r2SCAN+rVV10 gives RbGaI2 [R-3m] an average volume per atom of 42 Å^3/atom. DFT (r2SCAN) gives Y2Ir4InSi3 [P-4m2] an average volume per atom of 18 Å^3/atom. r2SCAN+rVV10 predicts that Sr4Rh [Cmce] has an average volume per atom of 44 Å^3/atom. DFT (r2SCAN) predicts that La3Ni2Cu9 [Immm] has an average volume per atom of 16 Å^3/atom. DFT (r2SCAN) predicts that RbBaCoH6 [F-43m] has an average volume per atom of 14 Å^3/atom. DFT (r2SCAN) predicts that CaGeO3 [P-1] has an average volume per atom of 13 Å^3/atom. Measurements on it find a volume of 14.31 Å³/atom (diffraction). DFT (r2SCAN) gives Ba2Ru3O8 [C2/m] an average volume per atom of 15 Å^3/atom. DFT (r2SCAN) predicts that SrCu9Sn4 [I4/mcm] has an average volume per atom of 16 Å^3/atom. DFT (r2SCAN) predicts that BaZn3Al3 [P2_1/m] has an average volume per atom of 21 Å^3/atom. DFT (r2SCAN) gives monoclinic Mg4Zn7 an average volume per atom of 16 Å^3/atom. Measurements on it find a volume of 17.24 Å³/atom (diffraction). r2SCAN+rVV10 gives Ba3Cd2As4 [C2/m] an average volume per atom of 29 Å^3/atom. When it is measured, the volume is 29.56 Å³/atom (296 K, diffraction). r2SCAN+U predicts that KCuFe(PO4)2 [P21/c] has an average volume per atom of 12 Å^3/atom. Measurements on it find a volume of 12.39 Å³/atom (293 K, diffraction).